First-principles data

| formula | symmetry | method | formation energy per atom [eV per atom] | lab value |
|---|---|---|---|---|
| Li2O4PbSr | No. 121 | r2SCAN | -1.9 | - |
| Y5Pb3 | P63/mcm | r2SCAN | -0.7 | formation enthalpy -519 kJ/mol, or -0.672 eV per atom (give or take 0.037, by direct synthesis calorimetry) |